| Compound | Space group | Case | Theory | Remark | Highest spin magnetic moment among all atomic sites [μ_B] | lab value |
|---|---|---|---|---|---|---|
| orthorhombic U2O2Cl5 | Cmmm | - | DFT (r2SCAN) | - | 1.231 | - |
| orthorhombic WZrMn2O8(010) | Cmmm | 10.5 Å thin film | HISS | not the ground state | 3.559 | - |
| monoclinic Bi2Se3O10 | C2/c | As_O center (site 4 of 5), 1 out of 20 | DFT (r2SCAN) | doubtful: the result may have an error that comes from the set-up or the analysis | 0.192 | - |
| trigonal FeBaTeO6(11-20) | P312 | 5.1 Å thin film | HLE16 | - | 3.200 | - |
| α-MoNiO4 | C2/m | - | AM05+U | - | 1.737 | ordered moment = 1.45 μB (for Ni, 1.5 K, neutron powder diffraction) |
| cubic SnCr4S8 | F-43m | - | HSE12s | - | 3.034 | - |
| rhombohedral CrGa2ScO6 | R3 | - | B3PW91 | - | 2.864 | - |
| inverse spinel Mn2NiO4 | Imma | - | BLYP | - | 4.116 | - |
| monoclinic BiRuPb2O6(001) | P21/c | 12.5 Å thin film | r²SCAN+rVV10 | not the ground state | 1.645 | - |
| triclinic SnMnF6 | P-1 | - | DFT (r2SCAN) | - | 4.427 | - |
| rhombohedral HfCu3Cs2F12 | R-3m | neutral Cu_i center, 36-atom host supercell | DFT (r2SCAN) | not the ground state | 0.723 | - |
| monoclinic RhCs4O4 | C2/m | - | DFT (LDA) | - | 1.446 | - |
| rhombohedral Al5P2Sb3 | R3m | neutral Vac_Sb center (site 1 of 3), 70-atom host supercell | hybrid DFT (HSE06) | doubtful: the k-mesh, or the interpolation on it, may be too coarse | 0.047 | - |
| MnNiSe2 | P-3m1 | - | hybrid DFT (HSE06) | doubtful | 4.400 | - |
| rhombohedral Sr2SbBr | R-3m | neutral Vac_Br center, 28-atom host supercell | DFT (r2SCAN) | - | 0.014 | - |
| vacancy-ordered double perovskite RuK2Br6 | - | Se_Br center, 1 out of 24 | DFT (r2SCAN) | - | 1.469 | - |
| monoclinic RuTl2Cl2Br4(110) | C2/m | 22.6 Å thin film | hybrid DFT (HSE06) | - | 1.521 | - |
| monoclinic InVO4 | C2/m | Ge substituting for O (site 4 of 5), 1 in 16 | hybrid DFT (HSE06) | doubtful: two programs disagree under PBEsol | 0.777 | - |
| dittmarite-type KH2NiPO5(100) | - | 5.5 Å thin film | DFT (r2SCAN) | - | 1.635 | - |
| tetragonal MnPd3S4 | P42/m | - | hybrid DFT (HSE06) | - | 4.443 | - |
| tetragonal Bi2EuO4Cl | P4/mmm | - | hybrid DFT (HSE06) | - | 5.909 | - |
| Co3RbO6 | - | slab model of the (010) surface, ~13 Å thick, indexed on the ordered crystal's axes, outermost Co replaced by Rh | DFT (LDA) | - | 0.480 | - |
| cubic WNiSrRaO6 | F-43m | - | DFT (r2SCAN) | not the ground state | 1.715 | - |
| rhombohedral CrNaSe2(11-20) | R3m | 3.7 Å thin film | DFT (r2SCAN) | - | 3.080 | - |